Simulation summary

1. trigonal Ba2AlAu in P3m1, trigonal, fixed Ba2MgAu cell: DFT (r2SCAN) calculated band gap 0.0 eV
2. cubic Sr2FeH6 in Fm-3m, cubic: DFT (PBEsol) mean electron effective mass 1.08 electron masses
3. orthorhombic Ca2PdIn in Cmmm, orthorhombic: SG4 density of states within about 0.4 eV of the Fermi level 0.507 states/eV per atom
4. LaAlO3 in P63/mmc: r²SCANh volume 13 Å³ per atom [lab value: LaAlO3 (Pm-3m): volume 11.08 Å³/atom (diffraction)]
5. tetragonal ordered Mg0.5Cd0.5Pt in I4/mmm, tetragonal: DFT (r2SCAN) lowest optical phonon at the zone centre (negative if imaginary) 104.2 cm⁻¹
6. monoclinic Ca3P2O8 in C2/m, monoclinic: HISS+SOC calculated band gap 8.5 eV
7. Sr2SiF8 in C2/m: HSE06+BSE refractive index at 589 nm with excitons 1.503
8. W2Ti2S7Se in P3m1: HSE06+D3(BJ) volume 18 Å³ per atom
9. KAgCdSeS in P-1: DD-r²SCANH calculated band gap 3.4 eV
10. rhombohedral InGeS in R-3m, rhombohedral: r²SCAN+rVV10 formation energy -0.5 eV per atom
11. Ruddlesden-Popper Ba2SnO4 in I4/mmm, tetragonal: DD-r²SCANH calculated smallest direct gap 5.671 eV
12. AgPtCuAl in Pmmm: SCAN density of states within about 0.2 eV of the Fermi level 0.339 states/eV per atom, mean Fermi velocity 7.659 10⁵ m/s
13. monoclinic ZnV2O6 in C2, monoclinic: DFT (PBEsol) formation energy -2.2 eV per atom
14. CuPt-ordered GaAlAs2 in R3m, +0.75% biaxial strain in the (0001) plane: DFT (PBEsol) calculated smallest direct gap 0.663 eV
15. hexagonal Sc3RuAl3Sn2 in P-62m, hexagonal: r²SCAN+rVV10 density of states within about 0.2 eV of the Fermi level 0.274 states/eV per atom
16. orthorhombic Na4Au2PBi in Amm2, orthorhombic: DFT (PBEsol) calculated smallest direct gap 0.238 eV
17. tetragonal In3BSb4 in I-42m, tetragonal: hybrid DFT (HSE06) calculated smallest direct gap 0.500 eV, hole mass (harmonic mean over directions) 0.079 m_e
18. orthorhombic CaInAlS4 in Cmcm, orthorhombic: DFT-LDA calculated smallest direct gap 1.271 eV
19. tetragonal Ca2LaAlN in P4/mmm, tetragonal, fixed Ca2LaInN cell: hybrid DFT (HSE06) calculated band gap 0.0 eV
20. IrSbTe in Pmn21: hybrid DFT (HSE06) (remark: doubtful) calculated band gap 0.5 eV
21. monoclinic CuGe2As3 in Cc, monoclinic: PET-MAD-S 1.6 (machine-learned potential) shear modulus (Hill average) 32.84 GPa, Young's modulus (Hill average) 84.39 GPa, Poisson's ratio (Hill average) 0.285, longitudinal speed of sound in a polycrystal 4.484 km/s, transverse speed of sound in a polycrystal 2.459 km/s, elastic Debye temperature 290.9 K
22. triclinic WHfTiO6 in P1, triclinic: DFT (PBEsol) (remark: doubtful) lattice constant a 5.291 Å
23. monoclinic Cu2ZnGeSe3Te in Cm, monoclinic, fixed Cu2CdGeSe3Te cell: vdW-DF density of states within about 0.2 eV of the Fermi level 0.071 states/eV per atom
24. orthorhombic CaSnO3 in Pnma, orthorhombic: DFT (PBEsol) volume 12 Å³ per atom [lab value: volume 12.42 Å³/atom (diffraction)]